OFR2 gives GaCoRuTa in F4̄3m a net magnetization of 0.25 μB per atom.
LDA predicts that MnNiGe4 in P4/mmm has a net magnetization of 0.44 μB per atom.
TASK gives Sn₂NiMgO₆ in R3 (FM) a net magnetization of 0.20 μB per atom.
mBJ gives Sr2NiWO6 in I4/m (-1% uniaxial strain along [001]) a net magnetization of 0.20 μB per atom.
PBEsol gives CuFeBr2I2 in P1 (+2% biaxial strain in the (010) plane, other dimensions held) a net magnetization of 0.00 μB per atom.
PBEsol predicts that CoLa in P6₃/mmc (remark: doubtful) has a net magnetization of 0.26 μB per atom.
r²SCAN predicts that ReAg₃Sc₃Se₈ in R3̄m has a net magnetization of 0.20 μB per atom.
PBEsol+SOC gives Fe₃Cr₃Ge₂ in R32 a net magnetization of 0.37 μB per atom.
HSE06 gives CmS₂ in P2₁/m (uniaxial strain ∥ [001]: -0.8%) a net magnetization of 0.00 μB per atom.
LAK predicts that RhAuMnHf in F4̄3m has a net magnetization of 1.17 μB per atom.
HSE06 predicts that manganese pyrophosphate in C2/m (with the lattice vectors of Co₂P₂O₇) has a net magnetization of 0.91 μB per atom.
TPSS predicts that MgReS4 in Cmmm has a net magnetization of 0.14 μB per atom.
LC-ωPBE gives diaboleite (H₄Pb₂CuO₄Cl₂) a net magnetization of 0.08 μB per atom.
PBEsol gives ZnMn2GeO6 in R3 a net magnetization of 0.20 μB per atom.
LDA predicts that Hg₃CoTi₄ in P4/mmm has a net magnetization of 0.00 μB per atom.
revTPSS predicts that FeAl₃Ba₂O₈ in P3 has a net magnetization of 0.36 μB per atom.
r²SCAN gives PtCo2 in Fd-3m (spins parallel) a net magnetization of 1.44 μB per atom.
r²SCAN predicts that NiBa₂F₆ in I4/mmm has a net magnetization of 0.22 μB per atom.
r²SCAN predicts that Ni₄Co₂FeMn in Pmm2 has a net magnetization of 1.60 μB per atom.
WC gives IrCoZn2 in P4/mmm a net magnetization of 0.25 μB per atom.
HSE06+D3(BJ) gives Ce₂GeBr₂ in P3̄m1 a net magnetization of 0.40 μB per atom.
LDA predicts that Ir₂UGe₂ in I4/mmm ((001) plane strained biaxially by +3%) (remark: not the ground state) has a net magnetization of 0.44 μB per atom.
PBEsol predicts that Ni₉PdFe₂ in P4/mmm has a net magnetization of 0.94 μB per atom.
MS1 gives L12 Pd₃Fe (FM) a net magnetization of 1.12 μB per atom. Measurements on Pd3Fe (Cu3Au type, Pm-3m) find a saturation moment per atom of 1.09 μB (0 K, ordered state).
BEEF-vdW gives InAlAu₁₀Mn₂ in I4/mmm (FM) (remark: doubtful: it relaxed to a cell whose proportions differ from the given one's by over 8%) a net magnetization of 0.65 μB per atom.
PBEsol gives CaCoS2O8 in C2/m (spins parallel) a net magnetization of 0.25 μB per atom.
r2SCAN+D3(BJ) gives WVS₃Se in P3m1 a net magnetization of 0.16 μB per atom.
PBEsol+SOC gives RbCrS2O8 in P-3 a net magnetization of 0.25 μB per atom. Measurements on it find a saturation moment per atom of 0.25 μB (powder, 1.8 K, magnetisation against field).
PBEsol gives rutile molybdenum dioxide in P4₂/mnm ((110) plane strained biaxially by +1.5%) a net magnetization of 0.65 μB per atom.
HSE06 gives TmLiSe₂ in R3̄m a net magnetization of 0.50 μB per atom.
r²SCAN gives Ni₆CrSb in P4/mmm (under uniaxial strain of +1.6% in the [110] direction, other dimensions fixed) a net magnetization of 0.36 μB per atom.
PBEsol predicts that GaMnInCl₆ in P312 has a net magnetization of 0.56 μB per atom.